LDA gives tetragonal SnS₂ [I-42d, tetragonal] (applied [001]–[110] shear of +2.4%) a theoretical direct band gap of 1.389 eV. Experiment gives unstrained SnS2 (P-3m1) a smallest direct gap of 2.88 eV (optical measurement).
PBE0 predicts that monoclinic ordered Sn₀.₃₇₅Si₀.₁₂₅Ge₀.₅ [Cm, monoclinic] ((001) biaxial strain, ε = +1%) (remark: doubtful: the k-mesh, or the interpolation on it, may be too coarse) has a theoretical direct band gap of 0.510 eV.
PBE predicts that Cd2B2O5 [P-1] (+0.5% biaxial strain in the (010) plane) has a theoretical direct band gap of 2.429 eV.
HSE06 gives a 2D slab of Li₄OI₂ (+0.75% equibiaxial in-plane strain) a theoretical direct band gap of 5.620 eV.
HSE06 predicts that orthorhombic KInOS [Pmm2, orthorhombic] has a theoretical direct band gap of 1.438 eV.
HSE06@PBE gives monoclinic Sr₃Pb₃Nb₄S₁₆ [C2/m, monoclinic] a theoretical direct band gap of 2.637 eV.
PBE0@PBE gives triclinic Re₃S₄Cl [P-1, triclinic] ((001) biaxial strain, ε = +1.5%) a theoretical direct band gap of 2.686 eV.
GLLB-SC predicts that cubic ordered Al₀.₇₅Ga₀.₂₅Sb [P-43m, cubic] (external pressure of 6 GPa) has a theoretical direct band gap of 1.157 eV.
GW (G0W0 from PBE) gives tetragonal CsGaF₄ [I-4m2, tetragonal] a theoretical direct band gap of 9.649 eV.
HSE06@PBE gives tetragonal Ba₂CaWO₆ [I4/m, tetragonal] ((110) biaxial strain, ε = +1.2%) a theoretical direct band gap of 4.737 eV. Experimentally, unstrained Ba2CaWO6 (I4/m) has an optical gap of 3.6 eV (at room temperature, from the onset of optical absorption).
GLLB-SC predicts that rhombohedral BaTiO₃ ((0001) biaxial strain, ε = -1.2%) has a theoretical direct band gap of 4.756 eV. As measured, unstrained BaTiO3 (tetragonal, P4mm) has a smallest direct gap of 3.13 eV (single crystal, 298 K, from k^2 extrapolation, optical absorption edge).
HSE06@PBE predicts that Sn2SSe3 [P-3m1] (at 0.5 GPa) has a theoretical direct band gap of 1.611 eV.
PBE0 gives monoclinic ZnCr₂O₂Se₂ [Cm, monoclinic] (without spin polarization) (remark: doubtful: the step to a band edge, which was taken from another method's bands, may not hold here) a theoretical direct band gap of 1.183 eV.
PBE predicts that loellingite FeAs₂ has a theoretical direct band gap of 0.448 eV.
HSE06 gives a 2D slab of ZrS₂ (uniaxially strained by +4% along a shortest lattice vector, transverse dimensions unchanged) a theoretical direct band gap of 2.417 eV.
PBE predicts that monoclinic YTaO₄ [P2₁, monoclinic] ((010) biaxial strain, ε = +0.5%) has a theoretical direct band gap of 3.394 eV. In experiments on unstrained YTaO4 (C2/c), the band gap is 5.0 eV (transmittance).
PBE predicts that monoclinic SnGe₃Si₂N₈ [Pm, monoclinic] (applied [010]–[001] shear of +4.5%) has a theoretical direct band gap of 2.015 eV.
PBE gives cubic Ca₂SbPO₆ [Fm-3m, cubic] a theoretical direct band gap of 3.131 eV.
HSE06@PBE predicts that tetragonal AsF₅ [I4/m, tetragonal] has a theoretical direct band gap of 5.906 eV.
HSE06@PBE predicts that cubic Ba₂ZrSnO₆ [Fm-3m, cubic] ((001) biaxial strain, ε = -1%) has a theoretical direct band gap of 5.754 eV. In the lab, unstrained BaZr0.5Sn0.5O3 (alloy, Pm-3m) shows a band gap of 4.2 eV (UV-vis diffuse reflectance at room temperature).
PBE0@PBE gives monoclinic MgAlSe₂I [P2/m, monoclinic] (applied [001]–[010] shear of +1.8%) a theoretical direct band gap of 2.925 eV.
PBE predicts that tetragonal BaPbZrSnO₆ [P4mm, tetragonal] has a theoretical direct band gap of 2.501 eV.
LDA predicts that monoclinic Hg₃S₂Se [C2, monoclinic] has a theoretical direct band gap of 0.794 eV.
HSE06@PBE gives orthorhombic BaSrZr₂O₆ [Amm2, orthorhombic] a theoretical direct band gap of 5.501 eV.
PBEsol gives monoclinic Ag₃VO₄ ((001) biaxial strain, ε = -1.5%) a theoretical direct band gap of 1.096 eV.
HSE06@PBE gives MoO3-II [P21/m] a theoretical direct band gap of 4.276 eV. As measured, MoO3 (orthorhombic alpha-MoO3, Pnma) has a smallest direct gap of 3.2 eV (nanostructure, diffuse reflectance spectroscopy).
HSE06@PBE gives monoclinic MgSnSi₂O₇ [C2, monoclinic] a theoretical direct band gap of 5.133 eV.
PW91 gives cubic CsBr [Fm-3m, cubic] (lattice parameters set to CsCl values) a theoretical direct band gap of 4.846 eV. In experiments on unstrained CsBr (CsCl type, Pm-3m), the band gap is 7.3 eV (mostly low-temperature values).
r2SCAN gives a 2D slab of ordered GaTe₀.₅Se₀.₅ a theoretical direct band gap of 1.712 eV.
r2SCAN+rVV10 gives monoclinic ordered In₀.₅Al₁.₅O₃ [Cm, monoclinic] a theoretical direct band gap of 4.026 eV.
HSE06@PBE predicts that rhombohedral Li₂TaSbO₆ [R-3, rhombohedral] has a theoretical direct band gap of 5.324 eV.
r2SCAN+D4 gives B3 MgSe a theoretical direct band gap of 3.380 eV. In experiments on MgSe (F-43m), the band gap is 4.05 eV (zinc blende, 300 K).